With SCAN, we obtain for PdNi3B2 (space group Fmm2, no. 42) an electronic DOS in a window of about ±0.2 eV centered on the Fermi energy of 0.545 states/eV per atom. Calculations on Al4PAsSb2 (space group I-42m) with PBEsol yield a computed band-gap energy of 0.91 eV. Experimentally, unstrained ZrSi (Cmcm) has a volume of 17.49 Å³/atom (diffraction). With r²SCAN+D3(BJ), we obtain for beta-ZrSi (space group Cmcm) (-1% uniaxial strain along [001]) an average volume per atom of 17.3 A^3/atom. Calculations on LiAgIn2Se4 (space group I-4, no. 82) (biaxially strained by +2% in the (100) plane) with HSE06 yield a computed minimum direct energy gap of 1.689 eV, a hole effective mass (harmonic mean over directions) of 0.385 m0, an energy relative to the unstrained structure of 2.855 meV/atom and a mean in-plane normal stress in the tension-positive convention of 0.828 GPa. Calculations on TaTcIrAl (space group P4/nmm, no. 129) with PBEsol yield a ΔE vs. F-43m order of 14.66 meV/atom. Calculations on Hf4SnBN4 (space group I4/m, no. 87) with PBEsol yield an electronic DOS in a window of about ±0.2 eV centered on the Fermi energy of 0.269 states/eV per atom. With LDA, we obtain for Pt2Te3 (space group R-3m, no. 166) an electronic DOS in a window of about ±0.2 eV centered on the Fermi energy of 0.295 states/eV per atom. In the lab, S (Fddd) at ambient pressure shows a band gap of 2.6 eV (300 K). Calculations on cyclohexasulfur (S) (external pressure of 8 GPa) with r²SCAN+D3(BJ) yield a computed band-gap energy of 1.81 eV.